Nb2TaN3 in No. 139 / PET-MAD-S 1.6 (machine-learned potential) / average volume per atom: 11 A^3/atom
Al4P2AsSb in No. 25, uniaxial strain ε = +2% along [010] / SevenNet-l3i5 (machine-learned potential) / average volume per atom: 24 A^3/atom
Ba2AsSbS6 in No. 225 / DFT-LDA / average volume per atom: 23 A^3/atom
In2GaAlSe6 in P-6m2 / DFT (PBEsol) / average volume per atom: 24 A^3/atom
TiHfNi2O6 in No. 146 / DFT (PBE) / average volume per atom: 11 A^3/atom
GeSn2N4 in No. 6 / DFT (PBEsol) / average volume per atom: 15 A^3/atom
beta-Si3N4 in P63/m / MACE-MPA-0 (machine-learned potential) / average volume per atom: 11 A^3/atom [experiment: volume = 10.42 Å³/atom (diffraction)]
Al8Ni7Co in No. 47, biaxial ε∥ = +1%, (001) plane / EAM (force field) / average volume per atom: 12 A^3/atom